Calculated properties

* monoclinic SrMgP$_2$O$_7$ in P2$_1$/c: HSE06 theoretical bandgap energy 7.39 eV
* hexagonal ZrMn$_6$Si$_6$ in P6/mmm: r²SCAN modulus of rigidity 132 GPa, Young's modulus of elasticity 315 GPa
* tetragonal Zn$_2$PBr in I$\bar{4}$2d: HSE06 theoretical bandgap energy 2.84 eV
* C15 ZrFe2 in Fd-3m: r²SCAN largest atomic magnetic moment 2.51 μB, net magnetization 0.93 T, absolute spin polarisation at the Fermi level 11 %, lowest energy among non-FM spin configurations, referenced to FM 151 meV per magnetic atom [measured: ordered moment 2.11 μB (single crystal, for Fe, 4.2 K, polarized and unpolarized neutron diffraction), net moment 1.15 μB/atom (at 4.2 K, from the saturation magnetisation, on a single crystal)]
* monoclinic CdIn$_4$Sb$_4$S in Cm: r2SCAN+rVV10 modulus of rigidity 21 GPa, Young's modulus of elasticity 55 GPa
* Ti3ZnN in Cmcm: the RPA on formation and cohesion (on r2SCAN's orbitals) (remark: from hcp Ti) RPA-calculated E$_{form}$ -0.894 eV atom⁻¹
* tetragonal Li$_2$CaGeO$_4$ in I$\bar{4}$2m: r²SCAN net magnetization 0.00 μB/atom
* InAlO2 in R-3m: r²SCAN modulus of rigidity 101 GPa, Young's modulus of elasticity 253 GPa
* trigonal Ba$_3$Bi$_2$TeO$_9$(01$\bar{1}$2) in P$\bar{3}$c1: r²SCAN surface energy σ 0.68 J m-2
* Ti3Nb2MoB4 in Amm2: r²SCAN volume 11.8 Å^3/atom
* rhombohedral Ca$_3$GeN$_3$(3$\bar{2}$$\bar{1}$2) in R$\bar{3}$: r²SCAN surface energy σ 0.86 J m-2
* LiPdH3 in Pm-3m: r²SCAN (remark: the crystal is unstable) ΔE for H$_2$ release -0.11 eV per molecule
* hexagonal Ti$_3$Se$_4$(11$\bar{2}$0) in P6$_3$/m: r²SCAN surface energy σ 0.56 J m-2
* rocksalt SnS: r²SCAN volume 24.5 Å^3/atom [measured: volume 24.39 Å³/atom (diffraction)]
* monoclinic In$_2$Si$_2$O$_7$ in C2/m: r²SCAN modulus of rigidity 69 GPa, Young's modulus of elasticity 182 GPa
* hexagonal Zr$_5$Co$_{19}$P$_{12}$ in P$\bar{6}$2m: r²SCAN modulus of rigidity 122 GPa, Young's modulus of elasticity 309 GPa